Computed values

formula	symmetry	case	theory	remark	result	measured
orthorhombic VCoSe4	Cmmm	at 7.5 GPa	BLYP	-	density of states within about 0.2 eV of the Fermi energy 0.937 states/eV per atom	-
rhombohedral Pb2GaHg2Pt	R-3m	+3% shear strain between [0001] and [11-20]	GGA-PBE	-	avg. NN distance rNN 2.908 Å; d_min(Hg–first shell) 2.908 Å; largest Hg–ligand distance in the first coordination shell 3.511 Å	-
trigonal ordered CuAl0.5Ga0.5Se2	P-3m1	-	r²SCAN	-	volume per atom 22 Å³ per atom	-
orthorhombic calcium digermanide	Cmmm	-	GGA-PBE	-	ρ_calc 4.315 g cm⁻³; avg. NN distance rNN 2.733 Å; a-axis length 4.628 Å; b lattice parameter 7.281 Å; lattice constant c 4.233 Å; smallest separation between any calcium atom and another atom 3.191 Å	-
TiPtS4	P2/m	-	GW (G0W0@PBE)	-	calculated energy band gap 1.0 eV	-
CdZn5S5Se	P3m1	+0.8% biaxial strain in the (10-10) plane	GGA-PBE	-	calculated direct band gap 1.112 eV	-
rhombohedral BiCuO3	R-3c	-	PBE+D3(BJ)	doubtful	density of states within about 0.2 eV of the Fermi energy 0.452 states/eV per atom	-
tetragonal Ti2CaSr2O7	I4mm	+2.25% biaxial strain in the (100) plane, other dimensions held	PET-MAD-S 1.6 (machine-learned potential)	-	elastic strain energy 13.61 meV atom⁻¹; direction-averaged in-plane stress σip (positive for tension) 7.211 GPa	-
tetragonal NbTiBa2O6	P4/mmm	-	DFT-LDA	-	density of states within about 0.2 eV of the Fermi energy 0.203 states/eV per atom	-
trigonal ordered PtSSe0.5Te0.5	P3m1	-	r2SCAN+D3(BJ)	-	volume per atom 21 Å³ per atom	-
tetragonal NbFeSn2O6	P4/mmm	at 1.5 GPa	GGA-PBEsol	-	density of states within about 0.2 eV of the Fermi energy 0.340 states/eV per atom; electron spin polarization in an energy window around EF -64.16 %; largest on-site spin moment 2.272 Bohr magnetons	-
tetragonal ScYBN3	I4mm	-	PET-OMAD-S (machine-learned potential)	-	volume per atom 12 Å³ per atom	-
Bi4Sb2Te5Se	P3m1	+2% biaxial strain in the (0001) plane	PBEsol+D3(BJ)	-	calculated energy band gap 0.0 eV	-
L10 PtCo	-	-	r²SCAN	-	density of states within about 0.2 eV of the Fermi energy 0.750 states/eV per atom; mean Fermi velocity ⟨vF⟩ 4.625 10⁵ m/s; electron spin polarization in an energy window around EF -65.54 %; largest on-site spin moment 2.189 Bohr magnetons	ordered moment = 1.7 μB (for Co, on a powder)
Ni4SiGe3	Pm	-2% uniaxial strain along [010]	PET-OMAD-S (machine-learned potential)	-	volume per atom 13 Å³ per atom	-
rhombohedral Bi2MnSe2Te2	R3m	-	GGA-PBE	-	largest on-site spin moment 4.224 Bohr magnetons	-
In2SeS	-	sheet	HSEsol	doubtful	electron affinity χ 4.3 eV	-
Ni4ZnO5	Immm	-1.5% biaxial strain in the (001) plane	GGA-PBEsol	doubtful	magnetization M 0.5 μ_B/atom	-
tetragonal Cu2Pb	I4/mmm	-	PET-OMat-S (machine-learned potential)	without LO-TO splitting	ω_max(Γ) 176 cm-1	-
CoNi7Si4	P-3m1	at 5 GPa	GGA-PBE	-	volume per atom 11 Å³ per atom	-
MgSnO2	P4mm	-	MACE-MPA-0 (machine-learned potential)	doubtful: it includes the strain energy of another functional's geometry	formation enthalpy -1.9 eV/atom	-
tetragonal LiInO	P4/mmm	+3% biaxial strain in the (110) plane	rSCAN	doubtful	elastic strain energy 9.594 meV atom⁻¹	-
monoclinic ordered In1.5Ga1.5N2Sb	Cm	-1.5% biaxial strain in the (100) plane	GGA-PBEsol	-	volume per atom 17 Å³ per atom	-
rhombohedral CuSbOS	R3m	-	r²SCAN	-	electron effective mass m* 0.60 m0	-
tetragonal AlSc2YN4	I-4m2	-	PET-OMAD-S (machine-learned potential)	-	formation enthalpy -1.7 eV/atom	-
hexagonal ordered Ta0.5Nb0.5N	P-6m2	-	MACE-MPA-0 (machine-learned potential)	-	formation enthalpy -1.1 eV/atom	-
trigonal InScYN3	P3m1	+1.5% shear strain between [11-20] and [1-100]	GGA-PBE	-	avg. NN distance rNN 2.322 Å; d_min(Y–first shell) 2.383 Å; largest Y–ligand distance in the first coordination shell 2.401 Å	-
wurtzite indium phosphide	P6_3mc	-	GGA-PBEsol	-	a-axis length 4.148 Å; lattice constant c 6.810 Å; ρ_calc 4.771 g cm⁻³; avg. NN distance rNN 2.543 Å	InP (P63mc): a = 4.142, c = 6.801 Å (nanostructure, X-ray diffraction); InP (zincblende, F-43m): density = 4.78 g/cm³
tetragonal CrMg6LiO8	P4/mmm	-	PBE+U	-	largest on-site spin moment 2.900 Bohr magnetons	-
hexagonal ordered W0.75Mo0.25S2	P-6m2	-4.5% biaxial strain in the (0001) plane	PBE+D3(BJ)	-	ε(0) 12	-
orthorhombic ordered Cd0.25Zn0.75S0.5Te0.5	Amm2	Ima2 order	GGA-PBEsol	-	volume per atom 25 Å³ per atom	-
monoclinic Co3FeP4O16	Pm	-	PBE+U	-	largest on-site spin moment 4.330 Bohr magnetons	-